First-principles data

Within HSE06+D3, manganese(II) metasilicate (MnSiO<sub>3</sub>) (P2<sub>1</sub>/c) (remark: D3 may have made this false) is found to have a spin moment per Mn atom of 4.20 Bohr magnetons. Within B3LYP, BaMn<sub>2</sub>Sb<sub>2</sub> (I4/mmm) is found to have a spin moment per Mn atom of 4.33 Bohr magnetons. Experimentally, it has an ordered moment of 3.83 μB (tetragonal ThCr2Si2-type, single crystal, for Mn, 6 K, single-crystal neutron diffraction). mullite-type BiMn<sub>2</sub>O<sub>5</sub> was studied in SCAN, where its spin moment per Mn atom equals 3.13 Bohr magnetons. Within PBE0, α-manganese monoarsenide (P6<sub>3</sub>/mmc) is found to have a spin moment per Mn atom of 4.19 Bohr magnetons and a spin moment per As atom of 0.27 Bohr magnetons. Measurements on it find an ordered moment of 3.4 μB (NiAs type, for Mn) and an ordered moment of 0.23 μB (NiAs type, for As, magnitude only, polarized neutron diffraction).